Simulation summary

According to r²SCAN+rVV10, HfZrC2 [P4/mmm] has an elongation of the crystal's equilibrium form of 1.01, an ECS flatness of 1, a weighted surface energy of the Wulff shape of 2.06 J m-2, a formation energy of a 5 nm nanoparticle of -0.830 eV per atom and a degree of sphericity of the equilibrium crystal habit of 0.81. According to HSE06, tetragonal silver zinc gallium selenide AgZn2GaSe4 [I-42m] has a hole Fermi surface complexity factor (HSE06) of 1.1, a hole mass mh along the lowest-mass direction with the HSE06 hybrid functional of 0.66 mₑ, a HSE06 hole effective mass along the heaviest direction of 0.80 mₑ, a HSE06 minimum direct VB1–VB2 splitting near the VBM of 0.00 eV, an assured hole Fermi surface complexity factor (HSE06) of 1.1 and an assured hole density-of-states effective mass (HSE06) of 0.80 mₑ. According to r²SCAN+U+rVV10, TlFeMo2O8 [P-3] has a calculated direct gap Eg^dir of 2.87 eV. At the r²SCAN+rVV10 level, HgCd3Te4 [P-43m] shows a ΔHf of -0.42 eV per atom. At the r2SCAN level, triclinic Ag8Pt(BC4N4)7(CN)4 [P1] (remark: the magnetic order is undecided) shows a net magnetization of 0.01 μB/atom. According to PBEsol, the (1 0 1) orthorhombic magnesium aluminum silicide MgAlSi surface [Pnma] has a specific surface energy of 0.85 J m-2. According to r2SCAN, a hydrogen interstitial defect (H_i) in tetragonal intermetallic Y2MgGa2 [P4/mbm] has a binding energy Eb of one inserted H atom of 0.70 eV, a change in cell volume induced by one extra hydrogen atom of -3.2 Å^3 and a Δμ_tot of the cell upon incorporation of a single H atom of 0.00 μB. According to r²SCAN+rVV10, against HSE06's band edges, a sodium-for-barium substitution (Na_Ba) in orthorhombic intermetallic Ba3ScBi3 [Cmce] has an acceptor charge transition level referenced to the VBM of 0.12 eV and an ionisation energy of the defect's deepest level with respect to the closer band edge of 0.12 eV. According to r2SCAN, the (0 1 0) surface of orthorhombic CaH(BH4) [Pmn21] (remark: a learned potential puts a cut that couldn't be used 0.91 J/m² lower) has a semi-local DFT electron affinity (EA) of 2.62 eV and an ionization potential (semilocal DFT) of 6.77 eV. At the the study of doping limits (r²SCAN+rVV10, against HSE06's band edges) level, MgCd2Se3 [Imm2] shows an n-type doping limit below the conduction band minimum of -0.57 eV and an E_pin(p-type) − E_VBM of 0.09 eV. According to PBEsol, tetragonal intermetallic Hf2MoTl [P4/mmm] has a net magnetization of 0.00 μB/atom. At the r²SCAN+rVV10 level, tetragonal ordered BaZr0.75Ti0.25O3 [P4/mmm] shows a crystallographic density Dx of 6.19 g cm⁻³, a formation energy with respect to competing phases of 12 meV per atom and a cohesive energy of 6.91 eV per atom. According to r2SCAN, the (0 1 0) Bf-TiB surface has a work function of 3.36 eV. According to HSE06, 8H-SiC [P63mc] has a HSE06 frequency of the strongest IR mode of 811 cm-1, a HSE06 integrated intensity of the strongest infrared band of 1711 km/mol per formula unit, a volume-normalised total infrared band strength at the HSE06 level of 126.15 km/mol per Å³, a HSE06 IR intensity ratio I_max/ΣI of 66 % and a highest Γ-point phonon frequency without LO–TO splitting (HSE06) of 979 cm-1. When SiC (3C (zinc blende), F-43m) is measured, the highest zone-centre phonon is 797.5 cm⁻¹ (292 K, FTIR reflectance). At the r²SCAN+U+rVV10 level, cubic Ni2GeO4 [Fd-3m] shows a cell volume per atom of 9.9 A^3/atom. According to r2SCAN, Hf3Bi2Sb [Cmcm] has a calculated band gap Eg of 0.00 eV. At the r2SCAN level, orthorhombic titanium vanadium carbide Ti2VC3 [Immm] shows a crystallographic density Dx of 5.22 g cm⁻³, a formation energy with respect to competing phases of 22 meV per atom, a cohesive energy of 6.97 eV per atom and an electronic density of states at the Fermi level N(EF) of 0.34 per eV per atom. According to r2SCAN, orthorhombic yttrium bismuth oxide Y3BiO7 [Cmcm] has a crystallographic density Dx of 6.42 g cm⁻³, a formation energy with respect to competing phases of 11 meV per atom and a cohesive energy of 6.12 eV per atom. According to r2SCAN, FeCo4Ga [P3m1] has a crystallographic density Dx of 8.76 g cm⁻³, a formation energy with respect to competing phases of 32 meV per atom, a cohesive energy of 4.52 eV per atom and an electronic density of states at the Fermi level N(EF) of 0.68 per eV per atom. According to r2SCAN, LiTi16Nb8Ge16 [P4/m] (no spin) has a cell volume per atom of 16.1 A^3/atom. At the r²SCAN+U level, triclinic iron titanium oxide Fe7Ti5O18 [P1] shows a crystallographic density Dx of 4.83 g cm⁻³ and a formation energy with respect to competing phases of 11 meV per atom. At the r2SCAN level, hexagonal lanthanum magnesium silicide La6MgSi2 [P-62m] shows a net magnetization of 0.00 μB/atom. At the r²SCAN+rVV10 level, tetragonal ordered CuIn0.5Al0.5Te2 [I-4] shows a crystallographic density Dx of 5.70 g cm⁻³, a formation energy with respect to competing phases of 2 meV per atom and a cohesive energy of 3.45 eV per atom. At the r²SCAN+rVV10 level, orthorhombic InAsTe3 [Cmc21] shows a net magnetization of 0.00 μB/atom. According to the study of doping limits (r²SCAN+rVV10, against HSE06's band edges), KNa3Al4Te6 [C2/m] has an n-type doping limit below the conduction band minimum of 1.06 eV and an E_pin(p-type) − E_VBM of -0.39 eV. At the r2SCAN level, the neutral nitrogen vacancy (V_N) in hexagonal zinc molybdenum nitride ZnMoN2 [P63mc] (under nitrogen-rich conditions) shows a formation energy of 2.71 eV. According to r²SCAN+rVV10, the (0001) rhombohedral scandium carbide Sc3C2 surface [R-3m] has a specific surface energy of 0.77 J m-2. At the r2SCAN level, cubic strontium indium nitride Sr6In2N [Fm-3m] shows a ΔHf of -0.53 eV per atom. According to r2SCAN, the (2 1 1) cubic intermetallic PmAu5 surface [F-43m] has a specific surface energy of 1.00 J m-2. According to r2SCAN, Ho2VO4(PO4) [I-4m2] (remark: 4f moments left out) has a net magnetization of 0.00 μB/atom. According to r2SCAN, monoclinic intermetallic YNi3ZnAl [P2/m] has a B0 of 134 GPa. According to r²SCAN+rVV10, trigonal barium titanium niobium oxide Ba8Ti3Nb4O24 [P3m1] has a ΔHf of -3.34 eV per atom.